Calculated properties

DFT-PBEsol gives tetragonal NaCl₂F (P4/mmm) a theoretical E_gap of 1.47 eV.
DFT-HSE06 gives orthorhombic Pb₃SeTe₂ (Immm) a theoretical E_gap of 0.97 eV.
DFT-r2SCAN gives MgRu2Ge2 (I4/mmm) a theoretical E_gap of 0.00 eV.
DFT-HSE06 predicts that Na2CsNbO4 (I-42m) (-2% biaxial strain in the (001) plane) has a theoretical E_gap of 5.44 eV.
DFT-HSE06 gives cubic perovskite SrFeO3 (Pm-3m) (+4.5% uniaxial strain along [001], other dimensions held) a theoretical E_gap of 0.00 eV. Experimentally, SrFeO3 (Pm-3m) has a band gap of 0.0 eV (film, ellipsometry).
HISS predicts that Li2CdSiSe2Te2 (Fmm2) has a theoretical E_gap of 2.11 eV.
GAM predicts that RbScGeCl6 (P312) (-0.75% biaxial strain in the (10-10) plane) has a theoretical E_gap of 3.20 eV.
DFT-PBEsol gives orthorhombic LaZn₃ (Pmmn) (on the lattice of LaAl3) a theoretical E_gap of 0.00 eV.